Computed values

[rigid-ion Morse (force field)] ordered Ba₀.₅Sr₀.₅ZrO₃ [P4/mmm]: incompressibility = 181 GPa
[GGA-PBE] L10 FePd [P4/mmm]: incompressibility = 168 GPa
[PET-OMAD-S+D3(BJ) (machine-learned potential)] ordered W₀.₅Mo₀.₅SSe [P6̄m2]: incompressibility = 79 GPa
[PET-OMAD-S (machine-learned potential)] Cu₆Al₅ [C2/c]: incompressibility = 108 GPa
[PET-MAD-S 1.6 (machine-learned potential)] Ti₄AlC₂Sb [P6̄m2]: incompressibility = 138 GPa
[Stillinger-Weber (force field)] CdZn₂S₃ [P3m1]: incompressibility = 82 GPa
[MACE-MPA-0 (machine-learned potential)] AgNi₃In₂ [P6̄m2]: incompressibility = 91 GPa
[MACE-MPA-0 (machine-learned potential)] ordered W₀.₇₅Mo₀.₂₅Si₂ [P2/m]: incompressibility = 294 GPa
[GGA-PBEsol] HfIn3N4 [Pm-3m], on the lattice of HfTi3N4: incompressibility = 478 GPa
[PET-OMAD-S (machine-learned potential)] In4PAs3 [Pm]: incompressibility = 56 GPa
[r2SCAN meta-GGA] anatase (TiO₂): incompressibility = 199 GPa [observed: bulk modulus 179 GPa (anatase, single crystal, 298 K, high-pressure single-crystal X-ray diffraction)]
[r2SCAN meta-GGA] ThAs₂ [P4/nmm]: incompressibility = 97 GPa
[SevenNet-0 (machine-learned potential)] VW₇N₈ [P3m1]: incompressibility = 392 GPa
[PET-OMAD-S (machine-learned potential)] RbLaAl₂As₂ [Pm]: incompressibility = 26 GPa
[PET-OMAD-S (machine-learned potential)] In₃SbSeTe₅ [Cm]: incompressibility = 35 GPa
[PET-OMAD-S (machine-learned potential)] wurtzite AlAs: incompressibility = 70 GPa [observed: AlAs (zincblende, F-43m): bulk modulus 77 GPa]
[GGA-PBE] Mg₂HfGeO₆ [R3]: incompressibility = 147 GPa
[r2SCAN meta-GGA] ordered InSb₀.₂₅P₀.₇₅ [P4̄3m]: incompressibility = 61 GPa
[GGA-PBE] VMoC₂ [P4/mmm]: incompressibility = 319 GPa
[PBE+D3] Cd4Hg2SSe5 [P3m1]: incompressibility = 49 GPa
[PET-OMAD-S (machine-learned potential)] Ca2Sb [I4/mmm]: incompressibility = 36 GPa
[EAM (force field)] Co₅Ag₂Cu [P3m1]: incompressibility = 145 GPa
[GGA-PBEsol] chalcopyrite LiInSe₂: incompressibility = 31 GPa
[PET-OMat-S (machine-learned potential)] B1 TaC: incompressibility = 323 GPa [observed: bulk modulus 330 GPa]